Computed values

γ-CuTi (space group #129), +2.4% equibiaxial strain in (100) by LDA => lowest optical phonon at the zone centre (negative if imaginary) 190.3 cm⁻¹
tetragonal Pt2LaMg2 (space group #139) by PET-OMat-S (machine-learned potential) => bulk modulus 83 GPa
hexagonal KF (potassium fluoride) (space group #194) by HSE06 => calculated band gap 7.30 eV; vs measured: KF (Fm-3m): band gap 10.5 eV
orthorhombic H5NBr2 (space group #44) by HSE06+D3 => volume 16.2 Å³ per atom
In3Ga2As5 (space group R3m), -1.5% biaxial strain in the (0001) plane by r2SCAN (remark: without LO-TO splitting) => highest zone-center phonon 267 cm⁻¹; vs measured: unstrained In0.6Ga0.4As (alloy, F-43m): highest zone-centre phonon 255 cm⁻¹ (far-infrared reflectivity)
monoclinic W2S3Se (space group #6) by HSE06+D3 => volume 18.6 Å³ per atom
Sc3GaAl3Ge2 (space group P-62m) by PET-OMAD-S (machine-learned potential) => volume 17.6 Å³ per atom
monoclinic AgAuCl4 (silver tetrachloroaurate) (space group #15), +2% equibiaxial strain in (001) by PET-OMAD-S+D3(BJ) (machine-learned potential) => volume 22.5 Å³ per atom; vs measured: unstrained AgAuCl4 (C2/c): volume 24.88 Å³/atom (diffraction)
orthorhombic CuPt2Mg3 (space group #65) by r2SCAN => calculated band gap 0.00 eV
rhombohedral LuNaPoTe (space group #166) by HSE06 => calculated smallest direct gap 2.758 eV
tetragonal Al2Cu2IrPtTi2 (space group #115) by SCAN => formation energy -0.90 eV per atom
hexagonal MoN (molybdenum mononitride) (space group #194), +1% uniaxial deformation along [0001], cell otherwise fixed by PBEsol (remark: without LO-TO splitting) => highest zone-center phonon 595 cm⁻¹
monoclinic C2H3CuClN (space group #11) by optB86b-vdW (remark: doubtful: it includes the strain energy of another functional's geometry) => formation energy -0.10 eV per atom
hexagonal SnCuHf (space group #186), uniaxial strain ε = +1% along [1-100] by HSE06 => density of states within about 0.2 eV of the Fermi level 0.227 states/eV per atom, energy relative to the unstrained cell 0.911 meV/atom, uniaxial stress, positive in tension 1.602 GPa
rhombohedral AlGa4N2As3 (space group #160), -0.5% equibiaxial strain in (0001) by PET-OMat-S (machine-learned potential) (remark: without LO-TO splitting) => highest zone-center phonon 660 cm⁻¹
monoclinic GeSnTeSe (space group #8) by SevenNet-0 (machine-learned potential) (remark: doubtful: it relaxed to a cell whose proportions differ from the given one's by over 8%) => bulk modulus 21 GPa
tetragonal InAlLi2Se4 (space group #82) by r2SCAN => density 3.959 g/cm³, mean distance to the nearest neighbour 2.461 Å, lattice constant a 5.931 Å, lattice constant c 11.24 Å, mean distance from the In site to its 4 nearest neighbours 2.598 Å
Cu2In4SbPSe4 (space group C222), on the lattice of Cu2In4SbPTe4 by r2SCAN (remark: without LO-TO splitting) => highest zone-center phonon 255 cm⁻¹
monoclinic Na3KH2O2Cl2 (space group #6) by r2SCAN => mean electronic relative permittivity 2.351, long-wavelength refractive index (mean over directions) 1.533
ZnInGaSnN4 (space group Pm) by PET-OMat-S (machine-learned potential) => transverse speed of sound in a polycrystal 3.279 km/s, elastic Debye temperature 451.9 K
monoclinic BiCuAg (space group #12) by r2SCAN => density of states within about 0.2 eV of the Fermi level 0.363 states/eV per atom
MoSi2-type PdTi2 (space group #139) by r2SCAN => lowest optical phonon at the zone centre (negative if imaginary) 152.0 cm⁻¹, resistivity from phonons at 300 K (in the basal plane) 13.82 μΩ cm, resistivity from phonons at 300 K (along c) 20.00 μΩ cm, electron-phonon coupling constant λ 0.296, electrons' mean free path at 300 K 7.827 nm
trigonal BaSrZn2SiSn (space group #156) by PBEsol => formation energy -0.46 eV per atom
Lu3CuAg2O6 (space group C2/m) by PBEsol => transverse speed of sound in a polycrystal 2.042 km/s, elastic Debye temperature 278.1 K